DFT results

r2SCAN+U gives triclinic K₂Mn₂V₉O₁₇ (No. 1) an atomic volume of 12.3 Å³/atom. DFT (r2SCAN) gives TiWCo2Si2 (I-42d) an atomic volume of 13.9 Å³/atom. hybrid DFT (HSE06) gives rhombohedral RbInO₂ (No. 166) an atomic volume of 15.5 Å³/atom. r2SCAN+U gives monoclinic NbMo₂O₆ (No. 7) an atomic volume of 11.9 Å³/atom. When MgTe2 (Pa-3) is measured, the volume is 28.89 Å³/atom (diffraction). DFT (PBE) gives orthorhombic magnesium ditelluride (No. 58) an atomic volume of 31.0 Å³/atom. r2SCAN+U gives Mo2SiO4 (Fddd) an atomic volume of 12.3 Å³/atom. DFT (r2SCAN) gives tetragonal RbKLaTaO₅ (No. 129) an atomic volume of 18.1 Å³/atom. r2SCAN+U gives tetragonal copper cobaltite (No. 141) an atomic volume of 9.2 Å³/atom. In experiments on NaFe2O3 (P-3m1), the volume is 10.42 Å³/atom (diffraction). r2SCAN+U gives monoclinic NaFe₂O₃ (No. 12) an atomic volume of 10.4 Å³/atom. DFT (r2SCAN) predicts that orthorhombic La₃SmAl₂ (No. 26) has an atomic volume of 30.2 Å³/atom. r2SCAN+rVV10 predicts that orthorhombic Ag₂PbSnS₄ (No. 23) has an atomic volume of 23.2 Å³/atom. Measurements on BiBr3 (C2/m) find a volume of 36.37 Å³/atom (diffraction). r2SCAN+D4 predicts that orthorhombic bismuth tribromide (No. 36) has an atomic volume of 32.5 Å³/atom. r2SCAN+rVV10 gives rhombohedral Li₆Ge₂C₆Te₅ (No. 166) an atomic volume of 18.8 Å³/atom. hybrid DFT (HSE06) predicts that cubic CsRbGeF₆ (No. 216) has an atomic volume of 19.8 Å³/atom. r2SCAN+U predicts that tetragonal Sr₃CrO₅ (No. 108) has an atomic volume of 14.8 Å³/atom. r2SCAN+rVV10 gives Cs2AuInCl6 (Fm-3m) an atomic volume of 28.4 Å³/atom. r2SCAN+D3 gives MgF2·4H2O (I4/m) an atomic volume of 8.4 Å³/atom. r2SCAN+U gives monoclinic LiVO₂F₂ (No. 13) an atomic volume of 10.6 Å³/atom. DFT (r2SCAN) predicts that MnNi4Sn (F-43m) has an atomic volume of 12.7 Å³/atom. DFT (r2SCAN) gives orthorhombic La₃Cu₄Pb₄ (No. 71) an atomic volume of 24.0 Å³/atom. r2SCAN+rVV10 gives monoclinic Bi₂MnO₃F₃ (No. 9) an atomic volume of 13.2 Å³/atom. DFT (r2SCAN) predicts that tetragonal Ba₄CaSn₃ (No. 140) has an atomic volume of 42.0 Å³/atom. DFT (r2SCAN) gives SnMo3Se3 (P63/m) an atomic volume of 20.8 Å³/atom. r2SCAN+rVV10 gives orthorhombic VNi₂Sb₃ (No. 63) an atomic volume of 18.1 Å³/atom.